Formula & Symmetry & Case & Method & Remark & Result & observed \\
\hline
cubic TaIrTiAl & F-43m & - & HSE06 & not the ground state & volume per atom 15.6 Å³ per atom & - \\
tetragonal Cu3Al2 & I4/mmm & - & r2SCAN & - & D_calc 6.472 g/cc; nearest-neighbor distance averaged over all atoms 2.528 Å; unit-cell parameter a 3.010 Å; lattice constant c 13.85 Å; average of the 14 shortest interatomic distances from the Cu site 2.703 Å & Cu3Al2 (δ): density 6.25 g/cm³ \\
monoclinic Na3La2AcTe6 & C2/m & - & PET-OMat-S (machine-learned potential) & - & transverse sound velocity v_t of the polycrystalline aggregate 1.648 km/s; θ_D^el 165.3 K & - \\
monoclinic arsenic(III) selenide & - & +2.25% equibiaxial strain in (010), other strain components zero & HSE06+D3(BJ) & - & computed smallest valence-to-conduction band gap at the same k-point 2.273 eV & unstrained As2Se3 (phase not stated): smallest direct gap 2.2 eV (single crystal, optical absorption and photoconduction) \\
cubic MnIr7 & Fm-3m & - & PBEsol+SOC & not the ground state & electronic DOS in a window of about ±0.2 eV centered on the Fermi energy 0.993 states/eV per atom; maximum local spin moment 2.728 μB; maximum on-site orbital magnetic moment (absolute value) 0.133 μB & - \\
hexagonal SnGeN2 & P63/mmc & - & PBEsol & - & volume per atom 13.6 Å³ per atom & - \\
monoclinic Ba2LuWO6 & C2/m & - & r2SCAN & - & D_calc 8.401 g/cc; nearest-neighbor distance averaged over all atoms 2.185 Å; unit-cell parameter a 10.20 Å; b-axis length 5.886 Å; lattice constant c 5.886 Å; conventional-cell β 125.3 degrees & - \\
monoclinic In5GaAs2Bi4 & C2 & - & PET-OMat-S (machine-learned potential) & - & lowest zone-centre optic mode frequency (negative when imaginary) 25.20 cm⁻¹ & - \\
tetragonal Ga2STe2 & I41md & - & LDA & - & heat of formation -0.35 eV/atom & - \\
rhombohedral Ag2SiTeO6 & R3 & - & r2SCAN & - & hole effective mass (harmonic mean over directions) 1.642 m_0 & - \\
orthorhombic CuSn3O4 & Pmm2 & - & TASK & - & electronic DOS in a window of about ±0.2 eV centered on the Fermi energy 0.188 states/eV per atom & - \\
trigonal Mg2Zn4SeTe5 & P3m1 & - & PBEsol & - & electron band mass 0.13 m_0 & - \\
α-GeTe & R3m & at 2 GPa & HSE06 & - & computed smallest valence-to-conduction band gap at the same k-point 0.836 eV & - \\
orthorhombic KCaI2Br & Cmcm & - & HSE06 & - & computed bandgap 4.86 eV & - \\
CdSnAsSb & I212121 & - & r2SCAN & - & unit-cell parameter a 6.317 Å; b-axis length 6.385 Å; lattice constant c 12.52 Å; D_calc 5.625 g/cc; nearest-neighbor distance averaged over all atoms 2.703 Å & - \\
ZrSn2SSe5 & P3m1 & on the lattice of TiSn2SSe5 & r2SCAN & - & computed bandgap 0.45 eV & - \\
RbKAg2Se2 & P-3m1 & - & optPBE-vdW & doubtful: the gap is so narrow that the bands may be crossed or inverted & computed bandgap 0.13 eV & - \\
HfZr3CN3 & P3m1 & - & r2SCAN & - & electronic DOS in a window of about ±0.2 eV centered on the Fermi energy 0.256 states/eV per atom & - \\
Lu2BiAsO8 & C2 & -2.4% biaxial strain in the (001) plane & PBEsol & - & lowest zone-centre optic mode frequency (negative when imaginary) 90.49 cm⁻¹; relative permittivity ε_r (electronic contribution, averaged over directions) 5.270; long-wavelength refractive index n_∞ averaged over polarisation directions 2.296 & - \\
rhombohedral Sc2InAlN4 & R-3m & +2% uniaxial deformation along [0001] & PBEsol & - & volume per atom 10.9 Å³ per atom & - \\
rhombohedral CaBi2ZrO6 & R3 & P = 3 GPa & PBEsol & without LO-TO splitting & maximum zone-center phonon frequency (no LO-TO splitting) 645 cm⁻¹ & - \\
trigonal Hg4SSeTe2 & P3m1 & - & LDA & - & volume per atom 29.7 Å³ per atom & - \\
tetragonal YTiIr2 & P4/mmm & - & LDA & - & lowest zone-centre optic mode frequency (negative when imaginary) 92.55 cm⁻¹ & - \\
trigonal Mg3Hg3S4Se2 & P3m1 & in the unit cell of Cd3Hg3S4Se2 & PBEsol & without LO-TO splitting & maximum zone-center phonon frequency (no LO-TO splitting) 344 cm⁻¹ & - \\
α-NaFeO2-type SrHfN2 & R-3m & (0001)-plane biaxial strain: -1% & r2SCAN & - & elastic strain energy 3.767 meV per atom; half-trace of the in-plane stress tensor (compression negative) -4.180 GPa & - \\
tetragonal Ca2LaCu & P4mm & - & PBEsol & - & volume per atom 30.5 Å³ per atom & - \\
tetragonal YRu2GeAs & I4mm & - & PBEsol & - & heat of formation -0.74 eV/atom & - \\
L12 Mn3Ge & Pm-3m & +2% biaxial strain in the (001) plane, other dimensions held & HSEsol & doubtful & lowest zone-centre optic mode frequency (negative when imaginary) 145.6 cm⁻¹ & - \\
Cd3Zn2Se4Te & Cm & - & HSE06 & - & computed smallest valence-to-conduction band gap at the same k-point 1.523 eV & - \\
LaScO3 & P-6m2 & - & DD-PBE0+SOC & - & computed bandgap 3.82 eV & LaScO3 (Pnma): band gap 6.0 eV (onset of optical conductivity) \\
PtHgS2 & P3m1 & - & PBEsol & - & volume per atom 22.6 Å³ per atom & - \\
orthorhombic Ga4AlSb5 & Imm2 & under +6.75% shear between [001] and [010] & WC & - & elastic strain energy 15.66 meV per atom; shear stress component 2.558 GPa & - \\